Computed values

## Mg3Na2P2S (P4/mmm)
PET-OMAD-S (machine-learned potential) results
bulk elastic modulus: 52 GPa

## zinc-blende InN
optB86b-vdW results
bulk elastic modulus: 128 GPa
measured: InN (wurtzite, P63mc): bulk modulus = 125 GPa (X-ray diffraction)

## tetragonal ZnHgSSe (#123)
PET-OMat-S (machine-learned potential) results
bulk elastic modulus: 62 GPa

## Sr10As5ClBr4 (R-3m)
PET-OMat-S (machine-learned potential) results
bulk elastic modulus: 26 GPa

## CaGa2 (Fd-3m)
PET-OMat-S (machine-learned potential) results
bulk elastic modulus: 42 GPa

## orthorhombic Ni8PtCoFe2 (#38)
EAM (force field) results
bulk elastic modulus: 179 GPa

## trigonal PtSnS2Se2 (#156)
r2SCAN+rVV10 results
bulk elastic modulus: 41 GPa

## trigonal HgCu5SbO6 (#163)
SevenNet-0 (machine-learned potential) results
bulk elastic modulus: 126 GPa

## orthorhombic CrTiN (#65)
PET-OMat-S (machine-learned potential) results
bulk elastic modulus: 205 GPa

## rhombohedral Al2In3P5 (#160)
PET-MAD-S 1.6 (machine-learned potential) results
bulk elastic modulus: 70 GPa

## B1 CdO
SevenNet-l3i5 (machine-learned potential) results
bulk elastic modulus: 127 GPa
measured: bulk modulus = 147 GPa (powder, high-pressure X-ray diffraction)

## rhombohedral ZrCdO3 (#161)
DFT-PBEsol results
bulk elastic modulus: 175 GPa

## W2Ag (Fmmm)
EAM (force field) results
bulk elastic modulus: 203 GPa

## tetragonal TiNbN2 (#123), on the lattice of HfTiN2
DFT-PBEsol results
bulk elastic modulus: 256 GPa

## half-Heusler PtScSb
PET-OMAD-S (machine-learned potential) results
bulk elastic modulus: 110 GPa

## ZrFePd (Imma)
PET-OMat-S (machine-learned potential) results
bulk elastic modulus: 136 GPa

## orthorhombic Ti3HfSi8 (#21)
PET-MAD-S 1.6 (machine-learned potential) results
bulk elastic modulus: 129 GPa

## Hg5S3Se2 (R3m)
DFT (LDA) results
bulk elastic modulus: 61 GPa

## orthorhombic Zn4SSe2Te (#25)
Stillinger-Weber (force field) results
bulk elastic modulus: 81 GPa

## Na2TaNbO6 (P4/mmm)
DFT-PBE results
bulk elastic modulus: 188 GPa

## rock-salt NbC
WC results
bulk elastic modulus: 318 GPa
measured: bulk modulus = 311 GPa (NaCl type)

## cubic PbNiCoFe (#216)
EAM (force field) results
bulk elastic modulus: 127 GPa

## hexagonal MoWN2 (#194)
MACE-MPA-0 (machine-learned potential) results
bulk elastic modulus: 463 GPa

## orthorhombic Ni9FeMn2 (#65)
MEAM (force field) results
bulk elastic modulus: 180 GPa